First-principles data

- GeBi3SbS7 (P3m1, trigonal): rev-vdW-DF2 V/N 25 Å³/atom
- NbWSSe3 (P3m1), -1% biaxial strain in the (0001) plane: GFN1-xTB (tight binding) V/N 18 Å³/atom
- Al3MnN (P4/mmm, tetragonal): SevenNet-l3i5 (machine-learned potential) (remark: doubtful: it relaxed to a cell whose proportions differ from the given one's by over 8%) V/N 13 Å³/atom
- diamond-structure Pb (Fd-3m, cubic): r2SCAN V/N 42 Å³/atom; vs experimental value: Pb (Fm-3m): volume 30.32 Å³/atom (diffraction)
- Zr2AsN2 (I4/mmm, tetragonal), pressurized to 2 GPa: LDA V/N 15 Å³/atom
- IrTe2 (C2/m, monoclinic): PET-MAD-S 1.6 (machine-learned potential) V/N 24 Å³/atom; vs experimental value: IrTe2 (C2): volume 23.77 Å³/atom (100 K, diffraction)
- NiCo2RuSi8 (C2/m, monoclinic), pressurized to 12 GPa: GFN1-xTB (tight binding) V/N 14 Å³/atom
- SnMgN2 (R3m, rhombohedral): SevenNet-0 (machine-learned potential) V/N 14 Å³/atom